Computed values

PbZn3Se2Te2 (Cm)
functional: HSE06
remark: without LO-TO splitting
highest-frequency Γ mode without LO–TO splitting: 213 1/cm

LiMgLaPd2 (I-4m2)
functional: PET-OMAD-S (machine-learned potential)
remark: without LO-TO splitting
highest-frequency Γ mode without LO–TO splitting: 393 1/cm

half-Heusler MnCoTe
functional: PBEsol
remark: without LO-TO splitting
highest-frequency Γ mode without LO–TO splitting: 253 1/cm

magnesium oxide (MgO) (#156), keeping the ZnO lattice
functional: r²SCAN
remark: without LO-TO splitting
highest-frequency Γ mode without LO–TO splitting: 684 1/cm
expt.: unstrained MgO (rocksalt, Fm-3m): highest zone-centre phonon 396 cm⁻¹ (single crystal, 300 K, infrared spectroscopic ellipsometry)

strontium magnesium nitride (SrMg₂N₂) (#164)
functional: PBEsol
remark: without LO-TO splitting
highest-frequency Γ mode without LO–TO splitting: 487 1/cm

SiC (#44), under 8 GPa
functional: GFN1-xTB (tight binding)
remark: without LO-TO splitting
highest-frequency Γ mode without LO–TO splitting: 882 1/cm
expt.: SiC (3C (zinc blende), F-43m) at ambient pressure: highest zone-centre phonon 797.5 cm⁻¹ (292 K, FTIR reflectance)

MgLaCu2Al (I-4m2)
functional: r²SCAN
remark: without LO-TO splitting
highest-frequency Γ mode without LO–TO splitting: 287 1/cm

Ba₄H₄ICl₃ (#107)
functional: PBEsol
remark: without LO-TO splitting
highest-frequency Γ mode without LO–TO splitting: 869 1/cm

TiRh5 (Cmmm), at 5 GPa
functional: r²SCAN
remark: without LO-TO splitting
highest-frequency Γ mode without LO–TO splitting: 268 1/cm

YIn₂Te₂S₂ (#8), keeping the ScIn₂Te₂S₂ lattice
functional: r²SCAN
remark: without LO-TO splitting
highest-frequency Γ mode without LO–TO splitting: 246 1/cm

Hf2MoNi (P4/mmm)
functional: r²SCAN
remark: doubtful: differences from other cells or methods may come from unequal k-meshes, smearings or other settings; without LO-TO splitting
highest-frequency Γ mode without LO–TO splitting: 203 1/cm

V-Ir compound VIr₅ (#123)
functional: r²SCAN
remark: without LO-TO splitting
highest-frequency Γ mode without LO–TO splitting: 280 1/cm